With MACE-MPA-0 (machine-learned potential), we obtain for TiNbO₄ in Pca2₁, no. 29 (-3.6% biaxial strain in the (100) plane) a strain energy per atom of 20.14 meV per atom and an average in-plane stress (tensile positive) of -7.662 GPa.
With HSE06, we obtain for NaBaZrNbO₆ in F-43m, no. 216 a calculated bandgap of 3.81 eV.
With r2SCAN, we obtain for L10 FeNi a polycrystalline longitudinal sound velocity of 5.904 km/s, an isotropic aggregate VS of 3.036 km/s and a ΘD (elastic) of 452.9 K. When FeNi (alloy, Fm-3m) is measured, the Debye temperature is 419 K (from elastic constants, from low-temperature single-crystal elastic constants).
With rev-vdW-DF2, we obtain for SrZrO₃ (strontium zirconium oxide) in Imma, no. 74 a me* of 0.61 m_0.
Calculations on NiTiSb in F-43m with r2SCAN yield a density of states N(E) averaged over approximately EF ± 0.2 eV of 0.942 states/eV per atom and an average band velocity magnitude at EF of 2.714 10⁵ m/s.
Calculations on KMo₃S₃ in P6₃/m, no. 176 with LDA yield a lattice parameter a of 8.506 angstrom, a lattice parameter c of 4.367 angstrom, a crystallographic density Dx of 5.135 g/cc and an avg. NN distance rNN of 2.563 angstrom. In experiments on it, a = 8.72, c = 4.408 Å (Tl2Mo6Se6 type, powder, X-ray diffraction).
With LDA, we obtain for LiAsO2 in R-3m (remark: doubtful) a me* of 0.42 m_0.
With TPSS, we obtain for PtNiCuAl₃ in P3m1, no. 156 (on the lattice of CoNiCuAl3) a calculated bandgap of 0.00 eV.